Computed values

Bi2InN3 in No. 164 by DFT (PBEsol) → B_0 147 GPa
NiZrF6 in No. 225 by PBE+U → B_0 79 GPa
Cu2ZnTiS4 in No. 121 by HSEsol → calculated bandgap 1.68 eV
ordered Zr0.5Ti0.5O2 in No. 119, -2% biaxial strain parallel to (001) by MACE-MPA-0+D3(BJ) (machine-learned potential) → energy relative to the unstrained structure 8.480 meV/atom, ⟨σ_∥⟩ (tension positive) -5.191 GPa
ordered Si0.5Ge0.5 in No. 8, ε_[010] = -0.8%, uniaxial by SevenNet-0 (machine-learned potential) → energy relative to the unstrained structure 0.389 meV/atom, applied uniaxial stress (σ > 0 for tension) -0.703 GPa
Sn3SiO8 in C2/m, -0.5% biaxial strain in the (001) plane by DFT (PBEsol) → cell volume per atom 11.0 A^3/atom
In6P5As in No. 21 by PBE0@PBE → calculated lowest direct band-gap energy E_dir 1.633 eV
Mn3AlB in No. 221, at 10 gigapascals by DFT-LDA → DOS near E_F (about ±0.2 eV) 1.088 states/eV per atom, spin polarization near the Fermi level -21.79 %, highest spin magnetic moment among all atomic sites 1.408 Bohr magnetons
NaAgClBr in No. 160, +3% equibiaxial strain in (0001), other strain components zero by HSE06@PBE → calculated bandgap 3.46 eV
Fe2Co4ZnSi in No. 166 by DFT (PBEsol) → heat of formation -0.27 eV/atom
SrCaHfTaO6 in No. 82 by MACE-MPA-0 (machine-learned potential) → heat of formation -3.24 eV/atom
Sc2GaN3 in I4/mmm by r2SCAN meta-GGA (remark: doubtful: it includes the strain energy of another functional's geometry) → heat of formation -1.49 eV/atom
Co5NiGe3Si3 in No. 44 by DFT (PBEsol) → DOS near E_F (about ±0.4 eV) 0.687 states/eV per atom, spin polarization near the Fermi level -26.83 %, highest spin magnetic moment among all atomic sites 0.562 Bohr magnetons
ordered In0.5Ga0.5S, sheet, using the InGaSe2 cell parameters by PBE0@PBE → calculated bandgap 2.51 eV
GaSbSeTe2 in No. 44, ε_[001] = +1%, uniaxial by PET-OMat-S (machine-learned potential) → cell volume per atom 28.2 A^3/atom
In2GaAl2P5 in No. 8, -2% biaxial strain parallel to (010) by WC → cell volume per atom 22.0 A^3/atom
NaSbTe2 in No. 166, ε_[0001] = +1.2%, uniaxial by CHGNet 0.3.0 (machine-learned potential) (remark: without LO-TO splitting) → highest phonon wavenumber at q = 0 (without LO–TO splitting) 90 cm⁻¹
alpha-gallium(III) nitride by GFN1-xTB (tight binding) → B_0 98 GPa; vs lab value: bulk modulus = 202.4 GPa (experimental value quoted from Tsuchiya et al.)
NaSbF6 (sodium hexafluoroantimonate(V)) in No. 225 by r2SCAN meta-GGA → electron effective mass 0.94 m₀
Ga2AlPAs2 in No. 156 by r2SCAN meta-GGA → calculated lowest direct band-gap energy E_dir 1.552 eV
Ca3Hf3Si2C2 in P-4m2 by DFT (PBEsol) → heat of formation -0.22 eV/atom
ordered TaSi0.5Ge0.5 in No. 47 by PET-OMAD-S (machine-learned potential) (remark: without LO-TO splitting) → highest phonon wavenumber at q = 0 (without LO–TO splitting) 356 cm⁻¹
V3Cu3AlO8 in No. 12 by PBE+U → cell volume per atom 13.8 A^3/atom
Cd2Sn4S3Se3 in P2/m, +1% biaxial strain in the (100) plane by DFT (PBEsol) → lattice parameter a 7.007 Å, length of lattice vector b 4.131 Å, c-axis lattice parameter 9.966 Å, crystal density 5.945 g/cm^3, mean nearest-neighbour (NN) spacing 2.834 Å, shortest Se–neighbor distance in the first coordination shell 2.724 Å
PtSSe, sheet, -1.5% biaxial strain in its plane by DFT-LDA → VBM depth below vacuum 6.07 eV
C54 titanium disilicide in No. 70, ε = +2.25% along [010], all other strain components zero by DFT (PBE) → calculated bandgap 0.00 eV; vs lab value: unstrained TiSi2 (face-centred orthorhombic, Fddd): band gap = 0 eV (a metal, no gap)
ordered ZnS0.4Te0.6 in No. 160, ε_[1-100] = -0.75%, uniaxial by PET-OMAD-S (machine-learned potential) → cell volume per atom 24.3 A^3/atom
Sr2Ni2O5 in No. 123 by rVV10 → magnetic moment 0.33 Bohr magnetons per atom
CdInGaO4 in No. 74, -2.25% equibiaxial strain in (100), other strain components zero by DFT (PBE) → electron effective mass 0.18 m₀
NiAg3 in P4/mmm, -1.5% uniaxial strain along [110] by DFT (PBEsol) → lattice parameter a 2.798 Å, c-axis lattice parameter 7.649 Å, crystal density 10.60 g/cm^3, mean nearest-neighbour (NN) spacing 2.666 Å, shortest Ni–neighbor distance in the first coordination shell 2.623 Å, longest Ni bond length in the first coordination shell 2.798 Å
zincblende gallium antimonide by DFT-LDA → B_0 56 GPa; vs lab value: bulk modulus = 57 GPa (zincblende)
Zn4Si3GeN8 in No. 1 by WC → calculated lowest direct band-gap energy E_dir 3.119 eV